Crystal, Space group, Case, Theory, Remark, Result, observed
rhombohedral MgOsO3, R-3c, -, MACE-MPA-0 (machine-learned potential), -, heat of formation -1.60 eV per atom, -
monoclinic TaWMo3(010) surface, Cm, 8.9 Å thick, r²SCAN, -, N(E) within ~0.2 eV of E_F 0.724 states/eV per atom, -
wurtzite MgSe(10-10) surface, P63mc, 14.6 Å thick, r²SCAN+D3(BJ), -, calculated VBM–CBM gap 3.23 eV, "bulk MgSe (zinc blende, F-43m): band gap 4.05 eV (300 K)"
tetragonal CaFe2PAs(100) surface, I4mm, 3.9 Å thick, GGA-PBEsol, -, ⟨d_NN⟩ 2.334 Å; distance between the top and bottom atomic planes of the slab 2.773 Å; separation of the closest pair of atoms 2.187 Å, -
rhombohedral KYS2, R-3m, -, GGA-PBEsol, doubtful: it includes the strain energy of another functional's geometry, heat of formation -1.93 eV per atom, -
α-MoO3, Pnma, "sheet, 2 layers", GLLB-SC, -, effective mass of electrons 0.68 m_e, -
rhombohedral InGaPSb, R3m, "neutral indium self-interstitial (In(i)), 28-atom supercell", GGA-PBEsol, -, N(E) within ~0.4 eV of E_F 0.168 states/eV per atom, -
stishovite (SiO2), P42/mnm, "(100) surface, 12.6 Å film", HSE06@PBE, -, ionization potential 9.92 eV, SiO2 (amorphous): ionisation energy 9.4 eV
Sn2S3Se, P-1, "neutral Se interstitial, 24-atom cell, from the pure elements", PET-OMat-S+D3(BJ) (machine-learned potential), -, E_form 1.64 eV, -
monoclinic MgZnSi2O6, Cm, -, GGA-PBEsol, -, Mg–neighbour distance averaged over the 6 closest atoms 2.085 Å; Zn–neighbour distance averaged over the 6 closest atoms 2.106 Å, -
tetragonal CuI, -, "2D sheet, N = 5 layers", PBEsol+D3(BJ), -, calculated VBM–CBM gap 1.54 eV, bulk CuI (F-43m): band gap 2.95 eV
orthorhombic Fe2CoNi, Pmmm, -, GGA-PBEsol, -, calculated VBM–CBM gap 0.00 eV, -
hexagonal TiO, P63/mmc, "lead replacing titanium (Pb(Ti)), site fraction 1/18", GGA-PBEsol, -, cell length a 2.791 Å; lattice parameter c 5.810 Å; avg. dopant–NN distance (6 neighbors) 2.469 Å; relative change in mean atomic volume 4.771 %, -
Sb4Te5Se, P1, "neutral H interstitial, 30-atom cell, from the pure elements", GGA-PBE, doubtful: it includes the strain energy of another functional's geometry, E_form 1.12 eV, -
orthorhombic ordered AlP0.25As0.75, Amm2, "neutral aluminum self-interstitial (Al(i)), 64-atom supercell", r²SCAN, -, largest displacement of a host atom 0.205 Å, -
monoclinic Sc2In2GaN5, Cm, "oxygen replacing nitrogen (O(N)) (site 4 of 5), site fraction 1/15", r²SCAN+D3(BJ), -, substitutional energy -1.62 eV, -
triclinic AlInGa4P3As3, P1, -, r²SCAN, -, longitudinal sound speed in the polycrystalline material 5.523 km/s; polycrystalline transverse sound velocity 3.207 km/s; Debye temperature (elastic) 376.0 K, -
monoclinic Ga3Al2BP6, Cm, -, GGA-PBE, -, mass density 3.333 g/cm3; ⟨d_NN⟩ 2.213 Å; cell length a 6.548 Å; b lattice parameter 11.37 Å; lattice parameter c 6.527 Å; angle β between the conventional lattice vectors a and c 109.4 °, -
tetragonal CuAgI2, P-4m2, -, PET-MAD-S 1.6+D3(BJ) (machine-learned potential), -, volume per atom 30.3 Å³/atom, -
monoclinic Ti2NbAl8, Cm, -, DFT-LDA, -, N(E) within ~0.4 eV of E_F 0.461 states/eV per atom, -
orthorhombic ZrTi2VC4, Pmmm, -, GGA-PBE, -, N(E) within ~0.4 eV of E_F 0.323 states/eV per atom, -
Al6C3N2, R-3m, "Cl substituting for N, 1 in 6", r²SCAN, doubtful: it includes the strain energy of another functional's geometry, substitutional energy 4.47 eV, -
WMoSeTe3, P3m1, -, rev-vdW-DF2, -, heat of formation -0.26 eV per atom, -
GaAlSiO5, Pc, -, GGA-PBE, -, heat of formation -2.54 eV per atom, -